Simulation summary

hexagonal In2ZnSiO6 (#187) by MACE-MPA-0 (machine-learned potential) (remark: doubtful: it includes the strain energy of another functional's geometry) → formation energy per atom -1.81 eV atom⁻¹
zinc-blende InP (F-43m), +2% biaxial strain in the (001) plane by WC (remark: doubtful: the gap is so narrow that the bands may be crossed or inverted) → theoretical band gap 0.08 eV; vs experiment: unstrained InP (sphalerite, F-43m): band gap 1.35 eV (at Γ)
trigonal Al3AsSb2 (#156) by DFT (PBEsol) → harmonic average of the effective mass of holes over crystal directions 0.181 m0, GH 31.17 GPa, VRH Young's modulus 79.33 GPa, elastic constant C11 104.3 GPa, elastic constant C12 36.54 GPa
tetragonal NaCsTe (#129) by r2SCAN meta-GGA → cell volume per atom 40.7 Å^3/atom
hexagonal Hg2Sr2CTe (#174), at 1.5 GPa by BLYP → average DOS within approximately ±0.4 eV of the Fermi level 0.274 states/eV per atom
SiC (P63mc), -0.8% biaxial strain in the (0001) plane by GFN1-xTB (tight binding) → elastic strain energy 2.244 meV per atom, mean in-plane normal stress in the tension-positive convention -4.040 GPa
tetragonal SnZrSrPbO6 (#123) by mBJ → harmonic average of the effective mass of holes over crystal directions 1.681 m0
monoclinic sodium chromite (#12), on the lattice of NaVO2 by DFT (PBEsol) → largest single-site spin moment (m_max) 2.675 μB
wurtzite ZnSe (P63mc) by SevenNet-0 (machine-learned potential) → cell volume per atom 23.7 Å^3/atom; vs experiment: volume 22.39 Å³/atom (diffraction)
trigonal Cd4Mg2Se3Te3 (#156) by DFT (PBEsol) → formation energy per atom -0.63 eV atom⁻¹
Cd4S3Se (Pmm2), +1.6% biaxial strain in the (001) plane by revPBE → theoretical min. direct gap 0.908 eV
VPb2 (P6222) by revTPSS → average DOS within approximately ±0.2 eV of the Fermi level 0.684 states/eV per atom, spin polarization ratio near the Fermi energy 4.37 %, largest single-site spin moment (m_max) 1.464 μB